DFT results

Compound; Symmetry; System; experimental value; Functional; Remark; Result
ordered HfPtSe1.5S2.5; -; isolated sheet; -; LDA; doubtful: it includes the strain energy of another functional's geometry; enthalpy of formation -0.97 eV/atom
MoSi2C3; P3m1; -; -; PBEsol; -; average DOS within approximately ±0.4 eV of the Fermi level 0.265 states/eV per atom
TiMoRe2; Fm-3m; (110) surface, 4.4 Å film; -; r2SCAN+SOC; -; work function Φ 4.58 eV
PdIrGe; Pm; -; -; vdW-DF-C09; -; enthalpy of formation -0.20 eV/atom
W2MoS6; Cm; isolated sheet, 2-layer-thick film; -; PBE; doubtful; electron affinity χ 4.05 eV
marcasite-type nickel diantimonide; -; (100) surface plane, slab thickness = 13.1 Å; -; LDA; -; work function Φ 4.56 eV
ThAu; Cmcm; neutral hydrogen interstitial, +1.5% biaxial (001) strain, 24-atom supercell, Au-rich conditions; -; PET-MAD-S 1.6 (machine-learned potential); -; E_f -0.87 eV
boron phosphide; P63/mmc; isolated sheet, 4-layer-thick film; -; HSE06; -; ionization energy 5.45 eV
NiPt3Si4; I4mm; neutral Si vacancy (next to 1 Ni and 5 Pt), 32-atom cell; -; r²SCAN; -; average DOS within approximately ±0.4 eV of the Fermi level 0.190 states/eV per atom
IrNiGe2; P21/m; (010) surface plane, slab thickness = 3.6 Å; -; PBEsol; -; "average nearest-neighbor distance ⟨d_NN⟩ 2.352 Å; vertical distance between the film's topmost and bottommost nuclei 3.023 Å; shortest interatomic distance d_min 2.309 Å"
trigonal selenium; -; substitutional phosphorus dopant, 1-in-27 replacement; undoped Se (hexagonal selenium, P3121): band gap 1.8 eV (quoted experimental value); r2SCAN+D3(BJ); -; "calculated largest E_g near the Fermi energy 0.532 eV; calculated energy of the lowest unoccupied state relative to the highest occupied state 0.000 eV"
Mo3Fe3N; Fd-3m; neutral Fe vacancy (6-fold site), 28-atom cell, from the pure elements; -; r2SCAN+rVV10; "not the ground state; doubtful: it includes the strain energy of another functional's geometry"; E_f 0.55 eV